the learned potential PET-MAD, at its own relaxed structure and not DFT's predicts that tetragonal KMgNbOF₅ [#99] has an equilibrium volume predicted by a machine-learned interatomic potential of 14.97 Å3/atom, a MLIP formation energy (MLIP-relaxed structures) of -3.211 eV/atom and an energy relative to competing phases from a machine-learning potential at its own optimized geometries of 197 meV/atom.
the learned potential PET-OMATPES, at its own relaxed structure and not DFT's predicts that Cs4Pu3O12 [Immm] has an equilibrium volume predicted by a machine-learned interatomic potential of 21.36 Å3/atom, a MLIP formation energy (MLIP-relaxed structures) of -2.420 eV/atom and an energy relative to competing phases from a machine-learning potential at its own optimized geometries of 37 meV/atom.
the learned potential PET-OMATPES, at its own relaxed structure and not DFT's gives tetragonal MnRh₂TiTe₂ [#122] an equilibrium volume predicted by a machine-learned interatomic potential of 19.47 Å3/atom, a MLIP formation energy (MLIP-relaxed structures) of -0.712 eV/atom and an energy relative to competing phases from a machine-learning potential at its own optimized geometries of -7 meV/atom.
the learned potential PET-MAD, at its own relaxed structure and not DFT's gives hexagonal Ti₃Re₂Si₃ [#193] an equilibrium volume predicted by a machine-learned interatomic potential of 14.61 Å3/atom, a MLIP formation energy (MLIP-relaxed structures) of -0.661 eV/atom and an energy relative to competing phases from a machine-learning potential at its own optimized geometries of 136 meV/atom.
Measurements on GdO3H3 (P63/m) find a volume of 9.00 Å³/atom (diffraction). the learned potential PET-OMATPES, at its own relaxed structure and not DFT's predicts that orthorhombic GdO₃H₃ [#31] has an equilibrium volume predicted by a machine-learned interatomic potential of 9.52 Å3/atom, a MLIP formation energy (MLIP-relaxed structures) of -2.010 eV/atom and an energy relative to competing phases from a machine-learning potential at its own optimized geometries of 47 meV/atom.
the learned potential PET-MAD, at its own relaxed structure and not DFT's gives orthorhombic TlPo₂O₆ [#71] an equilibrium volume predicted by a machine-learned interatomic potential of 13.09 Å3/atom and a MLIP formation energy (MLIP-relaxed structures) of -0.854 eV/atom.
the learned potential PET-OMATPES, at its own relaxed structure and not DFT's gives rhombohedral PbFe₂O₅ [#166] an equilibrium volume predicted by a machine-learned interatomic potential of 12.48 Å3/atom, a MLIP formation energy (MLIP-relaxed structures) of -1.157 eV/atom and an energy relative to competing phases from a machine-learning potential at its own optimized geometries of 187 meV/atom.
the learned potential PET-MAD, at its own relaxed structure and not DFT's gives trigonal K₂Cu₅S₅ [#156] an equilibrium volume predicted by a machine-learned interatomic potential of 18.91 Å3/atom, a MLIP formation energy (MLIP-relaxed structures) of -0.555 eV/atom and an energy relative to competing phases from a machine-learning potential at its own optimized geometries of 80 meV/atom.
the learned potential PET-MAD, at its own relaxed structure and not DFT's predicts that orthorhombic AgZnTaTe₄ [#16] has an equilibrium volume predicted by a machine-learned interatomic potential of 34.53 Å3/atom, a MLIP formation energy (MLIP-relaxed structures) of -0.332 eV/atom and an energy relative to competing phases from a machine-learning potential at its own optimized geometries of 64 meV/atom.
the learned potential PET-MAD, at its own relaxed structure and not DFT's gives trigonal KAg₄F₃ [#164] an equilibrium volume predicted by a machine-learned interatomic potential of 18.41 Å3/atom, a MLIP formation energy (MLIP-relaxed structures) of -1.329 eV/atom and an energy relative to competing phases from a machine-learning potential at its own optimized geometries of 48 meV/atom.
When KGaO2 (Pbca) is measured, the volume is 15.07 Å³/atom (diffraction). the learned potential PET-MAD, at its own relaxed structure and not DFT's predicts that KGaO2 [Cmce] has an equilibrium volume predicted by a machine-learned interatomic potential of 16.21 Å3/atom, a MLIP formation energy (MLIP-relaxed structures) of -2.011 eV/atom and an energy relative to competing phases from a machine-learning potential at its own optimized geometries of 44 meV/atom.
the learned potential PET-OMATPES, at its own relaxed structure and not DFT's predicts that tetragonal GdCu₂Br₅ [#83] has an equilibrium volume predicted by a machine-learned interatomic potential of 28.33 Å3/atom, a MLIP formation energy (MLIP-relaxed structures) of -1.208 eV/atom and an energy relative to competing phases from a machine-learning potential at its own optimized geometries of 54 meV/atom.
the learned potential PET-OMATPES, at its own relaxed structure and not DFT's gives tetragonal Fe₂Tl₂GeAs₄ [#132] an equilibrium volume predicted by a machine-learned interatomic potential of 21.95 Å3/atom, a MLIP formation energy (MLIP-relaxed structures) of 0.150 eV/atom and an energy relative to competing phases from a machine-learning potential at its own optimized geometries of 247 meV/atom.
the learned potential PET-OMATPES, at its own relaxed structure and not DFT's gives monoclinic LiV₂SiO₆ [#5] an equilibrium volume predicted by a machine-learned interatomic potential of 10.87 Å3/atom, a MLIP formation energy (MLIP-relaxed structures) of -2.659 eV/atom and an energy relative to competing phases from a machine-learning potential at its own optimized geometries of 62 meV/atom.
the learned potential PET-OMATPES, at its own relaxed structure and not DFT's gives trigonal V₆Sn₂N [#164] an equilibrium volume predicted by a machine-learned interatomic potential of 14.01 Å3/atom, a MLIP formation energy (MLIP-relaxed structures) of -0.420 eV/atom and an energy relative to competing phases from a machine-learning potential at its own optimized geometries of -13 meV/atom.
the learned potential PET-OMATPES, at its own relaxed structure and not DFT's gives monoclinic UO₃H₃Cl [#8] an equilibrium volume predicted by a machine-learned interatomic potential of 12.21 Å3/atom, a MLIP formation energy (MLIP-relaxed structures) of -1.902 eV/atom and an energy relative to competing phases from a machine-learning potential at its own optimized geometries of 65 meV/atom.
the learned potential PET-MAD, at its own relaxed structure and not DFT's gives trigonal Sc₃Zr₃C₂S₄ [#156] an equilibrium volume predicted by a machine-learned interatomic potential of 16.22 Å3/atom, a MLIP formation energy (MLIP-relaxed structures) of -1.674 eV/atom and an energy relative to competing phases from a machine-learning potential at its own optimized geometries of 84 meV/atom.
the learned potential PET-MAD, at its own relaxed structure and not DFT's predicts that rhombohedral Cu₃S₂ [#166] has an equilibrium volume predicted by a machine-learned interatomic potential of 18.76 Å3/atom, a MLIP formation energy (MLIP-relaxed structures) of -0.205 eV/atom and an energy relative to competing phases from a machine-learning potential at its own optimized geometries of 54 meV/atom.
the learned potential PET-MAD, at its own relaxed structure and not DFT's predicts that hexagonal Os₂Ir₂B [#194] has an equilibrium volume predicted by a machine-learned interatomic potential of 12.76 Å3/atom, a MLIP formation energy (MLIP-relaxed structures) of -0.075 eV/atom and an energy relative to competing phases from a machine-learning potential at its own optimized geometries of 47 meV/atom.
the learned potential PET-MAD, at its own relaxed structure and not DFT's gives NaPaO3 [Im-3] an equilibrium volume predicted by a machine-learned interatomic potential of 14.60 Å3/atom, a MLIP formation energy (MLIP-relaxed structures) of -3.413 eV/atom and an energy relative to competing phases from a machine-learning potential at its own optimized geometries of 9 meV/atom.
the learned potential PET-OMATPES, at its own relaxed structure and not DFT's gives triclinic Cs₃CuCoO₅ [#1] an equilibrium volume predicted by a machine-learned interatomic potential of 22.30 Å3/atom, a MLIP formation energy (MLIP-relaxed structures) of -1.267 eV/atom and an energy relative to competing phases from a machine-learning potential at its own optimized geometries of 32 meV/atom.
the learned potential PET-OMATPES, at its own relaxed structure and not DFT's gives tetragonal UHgTlBiN [#129] an equilibrium volume predicted by a machine-learned interatomic potential of 26.07 Å3/atom, a MLIP formation energy (MLIP-relaxed structures) of -0.652 eV/atom and an energy relative to competing phases from a machine-learning potential at its own optimized geometries of 77 meV/atom.
the learned potential PET-OMATPES, at its own relaxed structure and not DFT's predicts that trigonal NaU₂Br₆ [#147] has an equilibrium volume predicted by a machine-learned interatomic potential of 28.94 Å3/atom, a MLIP formation energy (MLIP-relaxed structures) of -1.644 eV/atom and an energy relative to competing phases from a machine-learning potential at its own optimized geometries of 102 meV/atom.
the learned potential PET-MAD, at its own relaxed structure and not DFT's gives monoclinic Li₅SbO [#12] an equilibrium volume predicted by a machine-learned interatomic potential of 16.43 Å3/atom, a MLIP formation energy (MLIP-relaxed structures) of -1.148 eV/atom and an energy relative to competing phases from a machine-learning potential at its own optimized geometries of 132 meV/atom.